formula & space group & system & method & remark & result & measured \\
\hline
rock-salt SnS & Fm-3m & - & GGA-PBEsol & - & volume per atom 23.7 Å3/atom & volume 24.39 Å³/atom (diffraction) \\
monoclinic C₇H₄Br₂Se & P2₁/m & - & DD-RSH-CAM & - & computed smallest direct gap 2.595 eV & - \\
rhombohedral ordered GaSe₀.₅S₀.₅ & R3m & biaxial ε∥ = -1%, (0001) plane & r²SCAN+D3(BJ) & - & computed band gap Eg 1.78 eV & - \\
orthorhombic Pt₅Ni₃ & Cmmm & - & MACE-MPA-0 (machine-learned potential) & without LO-TO splitting & highest-frequency Γ mode without LO–TO splitting 208 cm⁻¹ & - \\
tetragonal NaAuC₂ & P4/mmm & biaxial ε∥ = +1%, (001) plane & GGA-PBEsol & - & volume per atom 18.3 Å3/atom & - \\
TiNi2Pt & P4/mmm & -1.5% biaxial strain in the (001) plane & PET-MAD-S 1.6 (machine-learned potential) & - & strain energy per atom 6.190 meV per atom; mean in-plane normal stress in the tension-positive convention -5.324 GPa & - \\
wurtzite-stannite Cu₂CdSiS₄ & - & - & GGA-PBEsol & - & onset energy of strong light absorption (abs. coeff. 10/μm) 2.673 eV; spectral reflectance at 589 nm 27.53 %; RI at 589 nm 3.197; optical constant k at λ = 589 nm 0.172; RI at 193 nm 2.321; optical constant k at λ = 193 nm 1.770 & - \\
rhombohedral MgGeH₆ & R-3 & - & HSE06 hybrid DFT & - & computed band gap Eg 1.40 eV & - \\
tetragonal BaCuAsF & P4/nmm & - & r²SCAN+D3(BJ)-ATM & - & enthalpy of formation -1.96 eV per atom & - \\
monoclinic Fe₅Co₃B₈ & Cm & - & GGA-PBEsol & - & enthalpy of formation -0.45 eV per atom & - \\
MnAl6Ge2 & P-62m & on the lattice of MnAl6Si2 & MACE-MPA-0 (machine-learned potential) & - & bulk modulus B 116 GPa & - \\
tetragonal ordered BaMg₀.₅Hg₀.₅As₂ & I-4m2 & - & PET-MAD-S 1.6 (machine-learned potential) & - & min. optical phonon freq. at Γ (imag. as negative) -225.1 cm⁻¹ & - \\
orthorhombic TaW₂Sn & Ama2 & - & GGA-PBEsol & - & volume per atom 16.9 Å3/atom & - \\
hexagonal HfS & P6₃/mmc & - & GGA-PBEsol & - & volume per atom 16.5 Å3/atom & - \\
orthorhombic ordered Mo₀.₂₅W₀.₇₅S₂ & Imm2 & uniaxial strain ∥ [100]: -0.5% & rev-vdW-DF2 & - & volume per atom 17.9 Å3/atom & - \\
Sr2Cr2O5 & Pmmm & - & GGA-PBEsol & - & volume per atom 12.2 Å3/atom & - \\
hexagonal MnMoIr₆ & P-6m2 & parallel magnetic moments & DFT-LDA & - & highest spin moment of any atom 2.183 μB & - \\
tetragonal VCu₂Ge & I4/mmm & uniaxial strain ∥ [110]: -2% & r2SCAN meta-GGA & - & volume per atom 12.8 Å3/atom & - \\
tetragonal MgSnBi₂ & I-42d & - & r2SCAN meta-GGA & - & enthalpy of formation -0.06 eV per atom & - \\
ScTaS4 & P2/m & - & DFT-LDA & - & enthalpy of formation -1.45 eV per atom & - \\
hexagonal Nb₄PbGaC₂ & P-6m2 & - & r2SCAN meta-GGA & - & calculated density 9.023 g/cc; mean nearest-neighbour distance 2.381 Å; a 3.220 Å; unit cell dimension c 13.78 Å; Pb-site bond length averaged over the 12 nearest neighbours 3.142 Å & - \\
monoclinic ordered Cd₀.₅Zn₀.₅Se₀.₇₅Te₀.₂₅ & C2 & biaxial ε∥ = -1%, (001) plane & r²SCAN+D3(BJ) & - & computed smallest direct gap 1.282 eV & - \\
cubic BaSb & Fm-3m & - & GGA-PBEsol & - & volume per atom 42.0 Å3/atom & - \\
hexagonal BaRhO₃ & P6₃/mmc & - & GGA-PBEsol & - & electronic DOS in a window of about ±0.2 eV centered on the Fermi energy 0.556 states/eV per atom & - \\